Computed values

r2SCAN+D3(BJ) predicts that C16H10HgN4O2 (P-1) has a volume of 10.2 Å³ per atom. Measurements on C16H10HgN4O2 (P-1) find a volume of 10.44 Å³/atom (85 K, diffraction).
PBEsol predicts that CaFe2B2 (I4/mmm) (at 2 GPa) has a volume of 12.4 Å³ per atom.
HSE06+D3 predicts that GaAl2Se3 (C2/m) has a volume of 25.5 Å³ per atom.
LDA predicts that Pd3Zn (Fm-3m) has a volume of 13.9 Å³ per atom.